Calculated properties

Na2PbI4 in Cmmm, -1.2% biaxial strain in the (001) plane
functional: PET-OMat-S (machine-learned potential)
energy difference ΔE with respect to the unstrained lattice: 0.697 meV per atom
average in-plane stress (tensile positive): -0.239 GPa

CaB₂SiO₆ in No. 148, biaxial ε∥ = +1%, (112̄0) plane
functional: r2SCAN
εs: 9

CsLi₂P in No. 166
functional: PBEsol
hole conductivity effective mass (directional harmonic mean): 0.446 m₀
VRH shear modulus G: 14.77 GPa
Young's modulus (Voigt–Reuss–Hill average): 36.36 GPa
C11: 71.57 GPa
C12: 11.19 GPa

Nb₅Mn in No. 65
functional: r2SCAN
lowest zone-center optical phonon frequency (negative if imaginary): 129.9 cm^-1

TaNb2S2Se4 in P3m1, on the lattice of TaPt2S2Se4
functional: rVV10
lowest zone-center optical phonon frequency (negative if imaginary): 33.80 cm^-1

BaCuO4 in P-1
functional: LDA+U
theoretical band gap Eg: 0.8 eV

YV₂Ga₂ in No. 139, at p = 10 GPa
functional: PBEsol
theoretical band gap Eg: 0.0 eV

LaRhAs in No. 109
functional: r2SCAN
heat of formation: -1.3 eV/atom

Ti₂CuGe in No. 123
functional: HSE06
remark: without LO-TO splitting
highest Γ-point phonon frequency: 333 cm^-1

TaNb₃C₄ in No. 221
functional: r2SCAN
D_calc: 9.394 g/cm3
average nearest-neighbour interatomic distance: 2.239 Å
a-axis lattice constant: 4.477 Å
mean Ta-site bond distance (CN = 6): 2.239 Å

MgFeF₆ in No. 148, biaxial ε∥ = +0.8%, (0001) plane
functional: PBEsol
remark: without LO-TO splitting
highest Γ-point phonon frequency: 614 cm^-1

Ni₃C in No. 167, uniaxially strained by +2% along [112̄0], zero transverse strain
functional: r2SCAN+rVV10
density of electronic states g(E) within roughly 0.2 eV on either side of the Fermi level: 0.624 states/eV per atom
energy difference ΔE with respect to the unstrained lattice: 3.454 meV per atom
axial stress under uniaxial loading (tensile positive): 5.865 GPa

AuAlS₂ in No. 13
functional: HSE06
theoretical band gap Eg: 1.3 eV

Ti2Cu3 in C2/m
functional: r2SCAN
mean atomic volume: 14 A^3/atom
experiment: Ti2Cu3 (I4/mmm): volume = 13.77 Å³/atom (diffraction)

cinnabar-type HgO, biaxial ε∥ = +1.5%, (112̄0) plane
functional: rVV10
energy difference ΔE with respect to the unstrained lattice: 1.512 meV per atom
average in-plane stress (tensile positive): 0.976 GPa

HgGaS₂ in No. 140
functional: PET-OMAD-S (machine-learned potential)
mean atomic volume: 21 A^3/atom